DFT results

- CsHO in #36, under biaxial strain of +1.5% in the (001) plane: r2SCAN+D3(BJ) total (electronic + ionic) dielectric constant 11.4
- MgBe₃S₂Te₂ in #160: r2SCAN+rVV10 (remark: doubtful: it includes the strain energy of another functional's geometry) heat of formation -0.76 eV per atom
- ZnO in F-43m, -2.4% uniaxial strain along [001]: DFT (LDA) (remark: without LO-TO splitting) highest-frequency Γ mode without LO–TO splitting 416 cm-1; vs measured: ZnO (P63mc): highest zone-centre phonon = 552 cm⁻¹ (the silent B1 mode, at 10 K, by inelastic neutron scattering, on a single crystal)
- SrCuO₆I in #149, uniaxial [1-100] strain of -0.75%: DFT-r2SCAN average volume per atom 13.6 A^3/atom
- BiSb3STe5 in Pm, +2.4% uniaxial strain along [001], other dimensions held: SevenNet-0+D3(BJ) (machine-learned potential) E(ε) − E(0) 2.569 meV per atom, uniaxial stress (tension positive) 0.998 GPa
- TiSnPtS₆ in #146, under biaxial strain of +1.2% in the (0001) plane: r2SCAN+D3(BJ) mean in-plane normal stress in the tension-positive convention 1.696 GPa
- BaSbAs in #11: SevenNet-0 (machine-learned potential) Hill shear modulus 11.10 GPa, Young's modulus E in the Hill approximation 29.62 GPa, Voigt-Reuss-Hill Poisson ratio ν_VRH 0.334, isotropic aggregate V_P 2.834 km/s, polycrystalline transverse sound velocity 1.415 km/s, Debye temperature from elastic wave velocities 146.8 K
- Ni₂Ge in #194, ε_biax = +2% in the (0001) plane, all other strains zero: PET-OMat-S (machine-learned potential) (remark: without LO-TO splitting) highest-frequency Γ mode without LO–TO splitting 260 cm-1
- Sc₄CNO₂ in #139: DFT-HSE06 (remark: doubtful: it includes the strain energy of another functional's geometry) heat of formation -2.36 eV per atom
- BeCu₂SnSeS₃ in #1, at 20 gigapascals: PET-MAD-S 1.6 (machine-learned potential) average volume per atom 16.0 A^3/atom
- MnHgS2 in Pmc21: PET-OMat-S (machine-learned potential) (remark: not the ground state) lowest Γ-point phonon frequency excluding acoustic modes (imaginary reported as negative) 22.97 cm-1
- Rb₂PdHg₂Cl₈ in #12: DFT-r2SCAN total (electronic + ionic) dielectric constant 7.6
- Ga₃AlPAs₃ in #160, under biaxial strain of +1.2% in the (11-20) plane: DFT-r2SCAN lowest Γ-point phonon frequency excluding acoustic modes (imaginary reported as negative) 54.10 cm-1
- LiSrCuF₆ in #149, uniaxial [1-100] strain of +0.75%: DFT-r2SCAN lowest Γ-point phonon frequency excluding acoustic modes (imaginary reported as negative) 85.15 cm-1
- D022-Mn₃Ga, uniaxial [001] strain of -2%: PBEsol+DMFT computed bandgap 0.00 eV; vs measured: unstrained Mn3Ga (tetragonal DO22, I4/mmm): band gap = 0 eV (a metal, no gap)
- Sr₂CaCu in #99, lattice parameters set to Sr₂CaAu values: DFT-PBEsol ab-plane electron-phonon resistivity at 300 K 28.88 μΩ·cm, e-ph resistivity at 300 K (I ∥ c) 21.76 μΩ·cm, λ_ep 0.277, electronic mean free path ℓ at 300 K 8.922 nm